First-principles data

A-type Y2O3 (space group P-3m1), (0001) surface, 17.4 Å film / r2SCAN meta-GGA / VBM depth below vacuum: 6.57 eV
rock-salt CaO (space group Fm3̄m), (110) slab, 3.4 Å film / PBE+D3(BJ) / VBM depth below vacuum: 3.82 eV
Mg5S3Te2 (space group I-4m2), (100) surface, 8.6 Å film / HSE06 hybrid DFT / VBM depth below vacuum: 5.99 eV
CdMgICl₃, sheet / DFT-LDA / VBM depth below vacuum: 7.07 eV
orthorhombic TiLi₂O₃ (space group Immm), (010) slab, 3.9 Å film / PBEsol+U / VBM depth below vacuum: 6.03 eV
rhombohedral Hg₅SSe₂Te₂ (space group R3m), (112̄0) slab, 6.6 Å film / GGA-PBE / VBM depth below vacuum: 5.07 eV
trigonal ordered Na₀.₅Li₂.₅P (space group P3m1), (112̄0) slab, 4.3 Å film / GGA-PBEsol / VBM depth below vacuum: 2.84 eV
stishovite (SiO2) (space group P42/mnm), (001) surface, 8.0 Å film / DFT-LDA / VBM depth below vacuum: 6.94 eV; vs experiment: SiO2 (amorphous): ionisation energy 9.4 eV
orthorhombic LiSbF₂Br₂ (space group Pmn2₁), (100) slab, 5.9 Å film / DFT-LDA / VBM depth below vacuum: 6.28 eV
ZrO₂, (100) film, about 9 Å thick, with Hf for the outermost Zr / GGA-PBEsol / VBM depth below vacuum: 5.24 eV
Ge2Si (space group Cmcm), (001) surface, 13.1 Å film, hydrogen-capped / GGA-PBE / VBM depth below vacuum: 4.35 eV
InBP2 (space group R3m), (11-20) surface, 3.6 Å film / PBEsol+D3(BJ) / VBM depth below vacuum: 5.22 eV
2H-GaCuO₂, (112̄0) slab, 5.9 Å film / HSEsol / VBM depth below vacuum: 5.85 eV
rhombohedral GaLaO₃ (space group R3̄c), (112̄0) slab, 5.6 Å film / GGA-PBE / VBM depth below vacuum: 5.78 eV
ZrHfSeSO₄, sheet / DFT-LDA (remark: doubtful) / VBM depth below vacuum: 5.22 eV
hexagonal WO₃ (space group P6/mmm), (112̄0) slab, 8.6 Å film / GGA-PBEsol (remark: doubtful: the cells may differ in a second way, such as a distortion that only some of them made, so their differences needn't come from the stated change) / VBM depth below vacuum: 6.87 eV
orthorhombic BiSrO₂I (space group Cmcm), (100) slab, 11.7 Å film / HSEsol / VBM depth below vacuum: 6.81 eV
Sc2GeHfO7 (space group Cm), (010) surface, 13.2 Å film / r²SCAN+rVV10 / VBM depth below vacuum: 6.93 eV
hexagonal HgS (space group P6₃mc), (101̄0) slab, 7.4 Å film / GGA-PBE / VBM depth below vacuum: 5.58 eV; vs experiment: HgS (phase not stated): ionisation energy 5.9 eV (photoelectric threshold)
ordered Ga₀.₅Al₀.₅N, (11-20) film, about 8 Å thick / r²SCAN+rVV10 / VBM depth below vacuum: 5.96 eV
monoclinic BaS₂ (space group C2/c), (010) slab, 9.6 Å film / rVV10 / VBM depth below vacuum: 4.53 eV
In4Se3S (space group Pm), sheet, 2 layers / PBE+D3(BJ) (remark: doubtful) / VBM depth below vacuum: 5.67 eV
rhombohedral WTe₂ (space group R3m), sheet, 3 layers / GGA-PBE (remark: doubtful) / VBM depth below vacuum: 4.68 eV
rhombohedral GaS (space group R3̄m), sheet, 1 layer / HSE06@PBE / VBM depth below vacuum: 6.78 eV; vs experiment: GaS (P63/mmc): ionisation energy 6.5 eV (ultraviolet photoemission in ultrahigh vacuum)